When half-Heusler MgNiBi (space group F-43m) is calculated with DFT-LDA, the D(E) averaged from about 0.2 eV below to about 0.2 eV above EF is 0.458 states/eV per atom and the mean Fermi velocity ⟨vF⟩ is 7.120 10⁵ m/s.
We ran WC on rock-salt lutetium monosulfide (space group Fm-3m) and found that its D(E) averaged from about 0.2 eV below to about 0.2 eV above EF is 0.398 states/eV per atom and its mean Fermi velocity ⟨vF⟩ is 9.830 10⁵ m/s.
Experiment gives NiSi2 (Fm-3m) at ambient pressure a plasma energy of 4.6 eV. We ran r²SCAN on CaF2-type nickel disilicide (at 15 GPa) and found that its D(E) averaged from about 0.2 eV below to about 0.2 eV above EF is 0.255 states/eV per atom, its mean Fermi velocity ⟨vF⟩ is 6.147 10⁵ m/s, its intraband plasma frequency ωp (isotropic average) is 5.208 eV and its orientation-averaged ρλ product is 14.57 10⁻¹⁶ Ω m².
We ran DFT-LDA on rock-salt scandium antimonide and found that its D(E) averaged from about 0.2 eV below to about 0.2 eV above EF is 0.185 states/eV per atom and its mean Fermi velocity ⟨vF⟩ is 6.786 10⁵ m/s.
When alpha-gallium (at 20 GPa) is calculated with GGA-PBE, the D(E) averaged from about 0.2 eV below to about 0.2 eV above EF is 0.143 states/eV per atom.
We ran r2SCAN+D3(BJ) on C1 N1 Ru1 Ta1 (space group P3m1) and found that its D(E) averaged from about 0.2 eV below to about 0.2 eV above EF is 0.323 states/eV per atom, its mean Fermi velocity ⟨vF⟩ is 6.301 10⁵ m/s, its intraband plasma frequency ωp (isotropic average) is 5.688 eV, its ab-plane unscreened plasma frequency is 4.677 eV, its c-axis Drude plasma frequency is 7.302 eV and its orientation-averaged ρλ product is 11.43 10⁻¹⁶ Ω m².
We ran GGA-PBE on TiAl (titanium aluminide) (space group Pnma) and found that its D(E) averaged from about 0.2 eV below to about 0.2 eV above EF is 0.626 states/eV per atom.
We ran GGA-PBE on Heusler LiPd2Ge (space group Fm-3m) (-3% uniaxial strain along [001]) and found that its D(E) averaged from about 0.2 eV below to about 0.2 eV above EF is 0.481 states/eV per atom, its mean Fermi velocity ⟨vF⟩ is 6.572 10⁵ m/s and its longitudinal stress in uniaxial tension (+) or compression (−) is -0.232 GPa.
Experimentally, Li (Im-3m) at ambient pressure has a plasma energy of 6.4 eV (Drude fit to optical data). We ran GGA-PBEsol on bcc lithium metal (at 1 GPa) and found that its D(E) averaged from about 0.2 eV below to about 0.2 eV above EF is 0.473 states/eV per atom, its mean Fermi velocity ⟨vF⟩ is 8.320 10⁵ m/s, its intraband plasma frequency ωp (isotropic average) is 6.864 eV and its orientation-averaged ρλ product is 9.015 10⁻¹⁶ Ω m².
We ran GGA-PBE on hcp Ru (space group P63/mmc) and found that its D(E) averaged from about 0.2 eV below to about 0.2 eV above EF is 0.709 states/eV per atom and its mean Fermi velocity ⟨vF⟩ is 7.489 10⁵ m/s.
As measured, HfN (Fm-3m) has a plasma energy of 8.01 eV (film, 295 K, Drude-Lorentz fit to published optical spectra). When rock-salt HfN (space group Fm-3m) (at 3 GPa) is calculated with r²SCAN, the D(E) averaged from about 0.2 eV below to about 0.2 eV above EF is 0.296 states/eV per atom, the mean Fermi velocity ⟨vF⟩ is 11.16 10⁵ m/s, the intraband plasma frequency ωp (isotropic average) is 9.419 eV and the orientation-averaged ρλ product is 6.535 10⁻¹⁶ Ω m².
When Ag (silver) (space group Fm-3m) (ε_biax = -1.5% in the (001) plane) is calculated with PBEsol+SOC, the D(E) averaged from about 0.2 eV below to about 0.2 eV above EF is 0.268 states/eV per atom and the mean Fermi velocity ⟨vF⟩ is 14.15 10⁵ m/s.
We ran GGA-PBEsol on B1 scandium monosulfide and found that its D(E) averaged from about 0.2 eV below to about 0.2 eV above EF is 0.505 states/eV per atom, its mean Fermi velocity ⟨vF⟩ is 7.514 10⁵ m/s, its Voigt–Reuss–Hill shear modulus is 60.21 GPa, its polycrystalline Young's modulus (Hill) is 153.0 GPa, its elastic tensor component C11 is 274.2 GPa and its elastic tensor component C12 is 29.33 GPa.
We ran PBE+SOC on AuCu3-type YIn3 (space group Pm-3m) and found that its D(E) averaged from about 0.2 eV below to about 0.2 eV above EF is 0.475 states/eV per atom.
When SrGa2 (strontium digallide) (space group P6/mmm) is calculated with r²SCAN, the D(E) averaged from about 0.2 eV below to about 0.2 eV above EF is 0.402 states/eV per atom and the mean Fermi velocity ⟨vF⟩ is 5.636 10⁵ m/s.
We ran DFT-LDA on Mo3 Ni1 (space group Pm-3m) and found that its D(E) averaged from about 0.2 eV below to about 0.2 eV above EF is 0.802 states/eV per atom and its mean Fermi velocity ⟨vF⟩ is 5.439 10⁵ m/s.
When unstrained CoSi2 (Fm-3m) is measured, the plasma energy is 5.8 eV (optical). We ran RPBE on fluorite-type cobalt disilicide (space group Fm-3m) (uniaxial strain ∥ [001]: -3%) and found that its D(E) averaged from about 0.2 eV below to about 0.2 eV above EF is 0.356 states/eV per atom, its mean Fermi velocity ⟨vF⟩ is 7.194 10⁵ m/s, its intraband plasma frequency ωp (isotropic average) is 6.314 eV, its ab-plane unscreened plasma frequency is 6.417 eV, its c-axis Drude plasma frequency is 6.102 eV and its orientation-averaged ρλ product is 9.343 10⁻¹⁶ Ω m².
When Au1 La1 Sn1 (space group P63mc) is calculated with GGA-PBE (remark: doubtful), the D(E) averaged from about 0.2 eV below to about 0.2 eV above EF is 0.140 states/eV per atom.
When C1 Mo1 Si1 Ti1 (space group P63mc) (at the lattice parameters of TiMoAlC) is calculated with GGA-PBE, the D(E) averaged from about 0.2 eV below to about 0.2 eV above EF is 0.575 states/eV per atom.
When L12 ScPd3 is calculated with DFT-LDA, the D(E) averaged from about 0.2 eV below to about 0.2 eV above EF is 0.709 states/eV per atom, the mean Fermi velocity ⟨vF⟩ is 3.599 10⁵ m/s, the Voigt–Reuss–Hill shear modulus is 76.98 GPa, the polycrystalline Young's modulus (Hill) is 203.1 GPa, the elastic tensor component C11 is 252.3 GPa and the elastic tensor component C12 is 154.0 GPa.
When TaN (space group P-62m) is calculated with PW91, the D(E) averaged from about 0.2 eV below to about 0.2 eV above EF is 0.094 states/eV per atom.
We ran GGA-PBEsol on Ca3 N1 Si1 (space group Pm-3m) (at the lattice parameters of Ca3GeN) and found that its D(E) averaged from about 0.2 eV below to about 0.2 eV above EF is 0.761 states/eV per atom, its intraband plasma frequency ωp (isotropic average) is 2.841 eV and its orientation-averaged ρλ product is 18.59 10⁻¹⁶ Ω m².
When V1 Zn3 (space group Pm-3m) (at 4 GPa) is calculated with r²SCAN, the D(E) averaged from about 0.2 eV below to about 0.2 eV above EF is 0.441 states/eV per atom and the mean Fermi velocity ⟨vF⟩ is 3.992 10⁵ m/s.
When Ni1 W1 (space group Pm-3m) is calculated with r²SCAN, the D(E) averaged from about 0.2 eV below to about 0.2 eV above EF is 1.282 states/eV per atom and the mean Fermi velocity ⟨vF⟩ is 3.132 10⁵ m/s.
When Al1 Rh1 Ru1 Ta1 (space group P4mm) is calculated with GGA-PBEsol, the D(E) averaged from about 0.2 eV below to about 0.2 eV above EF is 0.586 states/eV per atom, the mean Fermi velocity ⟨vF⟩ is 4.414 10⁵ m/s, the Voigt–Reuss–Hill shear modulus is 94.92 GPa, the polycrystalline Young's modulus (Hill) is 251.0 GPa, the elastic tensor component C11 is 354.0 GPa and the elastic tensor component C12 is 151.5 GPa.
When C1 N1 Nb1 Ti1 (space group Pmm2) is calculated with TPSS, the D(E) averaged from about 0.2 eV below to about 0.2 eV above EF is 0.761 states/eV per atom and the mean Fermi velocity ⟨vF⟩ is 2.559 10⁵ m/s.
When Mo1 Sb1 (space group P-6m2) is calculated with LAK, the D(E) averaged from about 0.2 eV below to about 0.2 eV above EF is 0.419 states/eV per atom and the mean Fermi velocity ⟨vF⟩ is 5.693 10⁵ m/s.
We ran GGA-PBE on B2 RuGa (space group Pm-3m) (at 6 GPa) and found that its D(E) averaged from about 0.2 eV below to about 0.2 eV above EF is 0.854 states/eV per atom, its mean Fermi velocity ⟨vF⟩ is 4.940 10⁵ m/s, its intraband plasma frequency ωp (isotropic average) is 7.661 eV and its orientation-averaged ρλ product is 5.651 10⁻¹⁶ Ω m².
Experiment gives V (Im-3m) a shear modulus of 46.4 GPa, a Young's modulus of 130 GPa (293 K), a C11 of 228 GPa (cubic, single crystal, 293 K) and a C12 of 119 GPa (cubic, single crystal, 293 K). We ran GGA-PBEsol on body-centered cubic vanadium and found that its D(E) averaged from about 0.2 eV below to about 0.2 eV above EF is 1.711 states/eV per atom, its mean Fermi velocity ⟨vF⟩ is 4.101 10⁵ m/s, its Voigt–Reuss–Hill shear modulus is 35.12 GPa, its polycrystalline Young's modulus (Hill) is 99.48 GPa, its elastic tensor component C11 is 294.9 GPa and its elastic tensor component C12 is 149.2 GPa.
We ran GGA-PBEsol on CuAl3 (space group P4/mmm) and found that its D(E) averaged from about 0.2 eV below to about 0.2 eV above EF is 0.295 states/eV per atom, its mean Fermi velocity ⟨vF⟩ is 11.10 10⁵ m/s, its intraband plasma frequency ωp (isotropic average) is 9.371 eV, its ab-plane unscreened plasma frequency is 9.879 eV, its c-axis Drude plasma frequency is 8.261 eV and its orientation-averaged ρλ product is 7.337 10⁻¹⁶ Ω m².
When Ge1 Ti1 Zr1 (space group R3m) is calculated with DFT-LDA, the D(E) averaged from about 0.2 eV below to about 0.2 eV above EF is 0.490 states/eV per atom and the mean Fermi velocity ⟨vF⟩ is 2.199 10⁵ m/s.
We ran GGA-PBEsol on rock-salt scandium nitride (space group Fm-3m) (ε_biax = -3.6% in the (001) plane) and found that its D(E) averaged from about 0.2 eV below to about 0.2 eV above EF is 0.037 states/eV per atom, its strain energy per atom is 49.89 meV per atom and its average in-plane normal stress (+ tensile, − compressive) is -21.77 GPa.